Computed values

ordered Sn0.2Si0.8C [No. 8]; r²SCAN; a 10.53 angstrom; unit-cell parameter b 3.168 angstrom; c-axis length 7.787 angstrom; theoretical density 4.274 g cm⁻³; mean nearest-neighbour distance 1.904 angstrom; lattice angle β of the conventional cell 119.4 degrees
indium trihydride [No. 167], under 10 GPa pressure; r²SCAN; a 4.477 angstrom; c-axis length 12.66 angstrom; theoretical density 5.341 g cm⁻³; mean nearest-neighbour distance 1.884 angstrom; average In-site bond length (6 nearest neighbors) 1.884 angstrom
pentaerythritol (C5H12O4), under 6 GPa pressure; HSE06+D3; a 5.826 angstrom; c-axis length 7.658 angstrom; theoretical density 1.739 g cm⁻³; mean nearest-neighbour distance 1.071 angstrom; shortest center-to-vertex distance in the O coordination polyhedron 0.991 angstrom; distance from oxygen to the furthest atom in its first coordination sphere 0.991 angstrom; vs measured: C5H12O4 (I-4) at ambient pressure: a = 6.087, c = 8.496 Å (15 K, diffraction)
AsCuSb [No. 198], under 1 GPa pressure; r²SCAN; a 6.159 angstrom; theoretical density 7.400 g cm⁻³; mean nearest-neighbour distance 2.529 angstrom; average Cu-site bond length (6 nearest neighbors) 2.557 angstrom
paramontroseite VO2 [Pnma], +1% uniaxial strain along [001]; r²SCAN; a 9.237 angstrom; unit-cell parameter b 2.832 angstrom; c-axis length 4.855 angstrom; theoretical density 4.337 g cm⁻³; mean nearest-neighbour distance 1.846 angstrom; shortest center-to-vertex distance in the O coordination polyhedron 1.836 angstrom; vs measured: VO2 (Pnma): a = 9.446 Å (quoted from Muller and Joubert, on the paper's own axes); unstrained VO2 (paramontroseite, orthorhombic, Pnma): density 4 g/cm³
ordered Ga0.25Al0.75P0.75As0.25 [No. 6]; HSE06; a 6.760 angstrom; unit-cell parameter b 3.904 angstrom; c-axis length 6.761 angstrom; theoretical density 3.144 g cm⁻³; mean nearest-neighbour distance 2.377 angstrom; lattice angle β of the conventional cell 109.5 degrees
Fe2Ni3Pt [No. 123]; PBEsol; a 2.564 angstrom; c-axis length 10.58 angstrom; theoretical density 11.53 g cm⁻³; mean nearest-neighbour distance 2.492 angstrom; shortest center-to-vertex distance in the Pt coordination polyhedron 2.564 angstrom; distance from platinum to the furthest atom in its first coordination sphere 2.632 angstrom
TiCo4Al3 [I4/mmm], at 6 GPa; r²SCAN; a 4.003 angstrom; c-axis length 11.37 angstrom; theoretical density 6.648 g cm⁻³; mean nearest-neighbour distance 2.442 angstrom; shortest center-to-vertex distance in the Co coordination polyhedron 2.434 angstrom; distance from cobalt to the furthest atom in its first coordination sphere 2.463 angstrom
Cu5Fe3 [No. 10], under 8 GPa pressure; PBEsol (remark: doubtful); a 5.030 angstrom; unit-cell parameter b 3.436 angstrom; c-axis length 5.045 angstrom; theoretical density 9.243 g cm⁻³; mean nearest-neighbour distance 2.438 angstrom; shortest center-to-vertex distance in the Fe coordination polyhedron 2.405 angstrom
GaHg2Pt2 [No. 71]; r²SCAN; a 3.990 angstrom; unit-cell parameter b 5.591 angstrom; c-axis length 8.492 angstrom; theoretical density 15.10 g cm⁻³; mean nearest-neighbour distance 2.652 angstrom; minimum Pt–neighbor distance d_min 2.471 angstrom
Mo2NbSe2Te4 [No. 156]; r2SCAN+rVV10; a 3.513 angstrom; c-axis length 21.20 angstrom; theoretical density 6.986 g cm⁻³; mean nearest-neighbour distance 2.681 angstrom
tetragonal triuranium silicide; r²SCAN; a 5.957 angstrom; c-axis length 8.534 angstrom; theoretical density 16.28 g cm⁻³; mean nearest-neighbour distance 2.861 angstrom; vs measured: a = 6.03, c = 8.7 Å (SiU3 type), density 15.58 g/cm³ (ε, body-centred tetragonal, theoretical density)
Cu2GeS2Te2Zn [No. 5]; r²SCAN; a 12.55 angstrom; unit-cell parameter b 5.650 angstrom; c-axis length 5.643 angstrom; theoretical density 5.387 g cm⁻³; mean nearest-neighbour distance 2.368 angstrom; lattice angle β of the conventional cell 115.8 degrees
tungsten oxytetrabromide [No. 79], biaxially strained by -2.25% in the (001) plane; r2SCAN+rVV10; a 8.845 angstrom; c-axis length 3.865 angstrom; theoretical density 5.706 g cm⁻³; mean nearest-neighbour distance 2.226 angstrom; shortest center-to-vertex distance in the Br coordination polyhedron 2.455 angstrom; distance from bromine to the furthest atom in its first coordination sphere 2.455 angstrom; vs measured: unstrained WOBr4 (I4): a = 8.96, c = 3.93 Å
Pd5SbSc [No. 123]; r²SCAN; a 4.054 angstrom; c-axis length 7.298 angstrom; theoretical density 9.673 g cm⁻³; mean nearest-neighbour distance 2.697 angstrom
ordered Zn0.5Hg0.5GeP1.5As0.5 [No. 1]; r²SCAN; a 5.625 angstrom; unit-cell parameter b 5.650 angstrom; c-axis length 6.755 angstrom; theoretical density 5.524 g cm⁻³; mean nearest-neighbour distance 2.375 angstrom
AlAs6Ga3In2 [No. 21], biaxially strained by -1.5% in the (001) plane; HSE06; a 5.721 angstrom; unit-cell parameter b 17.17 angstrom; c-axis length 5.915 angstrom; theoretical density 5.233 g cm⁻³; mean nearest-neighbour distance 2.480 angstrom; shortest center-to-vertex distance in the Al coordination polyhedron 2.455 angstrom
AgZn5 [No. 65], uniaxial strain ε = -2.25% along [010]; r²SCAN; a 3.909 angstrom; unit-cell parameter b 11.55 angstrom; c-axis length 3.869 angstrom; theoretical density 8.262 g cm⁻³; mean nearest-neighbour distance 2.694 angstrom; shortest center-to-vertex distance in the Zn coordination polyhedron 2.665 angstrom
AgNi2S4 [No. 10], under 6 GPa pressure; r²SCAN; a 5.807 angstrom; unit-cell parameter b 6.900 angstrom; c-axis length 6.126 angstrom; theoretical density 5.248 g cm⁻³; mean nearest-neighbour distance 2.239 angstrom; shortest center-to-vertex distance in the S coordination polyhedron 2.166 angstrom
Cl6KV [No. 216], uniaxial strain ε = +1% along [111]; HSE06; a 9.896 angstrom; theoretical density 2.075 g cm⁻³; mean nearest-neighbour distance 2.402 angstrom; shortest center-to-vertex distance in the K coordination polyhedron 3.491 angstrom; distance from potassium to the furthest atom in its first coordination sphere 3.522 angstrom; average strain perpendicular to the loading direction -0.298 %
AgZn2GaO4 [I-42m]; HSE06; a 4.845 angstrom; c-axis length 8.704 angstrom; theoretical density 6.051 g cm⁻³; mean nearest-neighbour distance 1.947 angstrom; shortest center-to-vertex distance in the O coordination polyhedron 1.851 angstrom; distance from oxygen to the furthest atom in its first coordination sphere 2.005 angstrom
Mg3La4Ge [P4/mmm], +1% biaxial strain in the (110) plane; r²SCAN; a 4.001 angstrom; c-axis length 15.27 angstrom; theoretical density 4.763 g cm⁻³; mean nearest-neighbour distance 3.307 angstrom; shortest center-to-vertex distance in the Mg coordination polyhedron 3.417 angstrom; distance from magnesium to the furthest atom in its first coordination sphere 4.001 angstrom
ordered Y2PTe0.25Se0.75 [No. 44], under 1 GPa pressure; r²SCAN; a 4.014 angstrom; unit-cell parameter b 27.49 angstrom; c-axis length 6.950 angstrom; theoretical density 5.196 g cm⁻³; mean nearest-neighbour distance 2.820 angstrom; shortest center-to-vertex distance in the P coordination polyhedron 2.748 angstrom
Gd2Sn2O7 [Fd-3m]; PBEsol; a 10.46 angstrom; theoretical density 7.705 g cm⁻³; mean nearest-neighbour distance 2.119 angstrom; shortest center-to-vertex distance in the O coordination polyhedron 2.064 angstrom; distance from oxygen to the furthest atom in its first coordination sphere 2.265 angstrom; vs measured: a = 10.46 Å (pyrochlore)
F6TaTl [No. 148]; PBEsol; a 6.166 angstrom; c-axis length 16.68 angstrom; theoretical density 4.530 g cm⁻³; mean nearest-neighbour distance 2.022 angstrom
Cu6InGe [P4/mmm]; r²SCAN; a 3.746 angstrom; c-axis length 7.459 angstrom; theoretical density 9.024 g cm⁻³; mean nearest-neighbour distance 2.591 angstrom
Au2Pb3 [No. 194]; r²SCAN; a 4.753 angstrom; c-axis length 13.84 angstrom; theoretical density 12.45 g cm⁻³; mean nearest-neighbour distance 2.934 angstrom; shortest center-to-vertex distance in the Au coordination polyhedron 2.864 angstrom; distance from gold to the furthest atom in its first coordination sphere 3.095 angstrom
rock-salt zirconium nitride; r²SCAN; a 4.588 angstrom; theoretical density 7.239 g cm⁻³; mean nearest-neighbour distance 2.294 angstrom; vs measured: a = 4.56 Å (NaCl type), density 7.3 g/cm³ (B1, X-ray)
C3CrTaW2 [No. 160], under 6 GPa pressure; r²SCAN; a 3.025 angstrom; c-axis length 28.51 angstrom; theoretical density 14.04 g cm⁻³; mean nearest-neighbour distance 2.080 angstrom; shortest center-to-vertex distance in the C coordination polyhedron 1.919 angstrom; distance from carbon to the furthest atom in its first coordination sphere 2.262 angstrom
Hf2Si4TaV [No. 47]; r²SCAN; a 3.650 angstrom; unit-cell parameter b 4.581 angstrom; c-axis length 7.534 angstrom; theoretical density 9.243 g cm⁻³; mean nearest-neighbour distance 2.588 angstrom; shortest center-to-vertex distance in the V coordination polyhedron 2.530 angstrom
Pb2Cd2SSe3 [R3m]; HSE06; a 4.308 angstrom; c-axis length 48.73 angstrom; theoretical density 5.778 g cm⁻³; mean nearest-neighbour distance 2.724 angstrom
Cl6Cs2NaSm [No. 225], under 4 GPa pressure; PBEsol; a 10.27 angstrom; theoretical density 3.995 g cm⁻³; mean nearest-neighbour distance 2.766 angstrom; shortest center-to-vertex distance in the Cl coordination polyhedron 2.543 angstrom; distance from chlorine to the furthest atom in its first coordination sphere 2.593 angstrom; relative change in volume ΔV/V0 -12.69 %; vs measured: Cl6Cs2NaSm (cubic elpasolite, Fm-3m) at ambient pressure: a = 10.834 Å (300 K)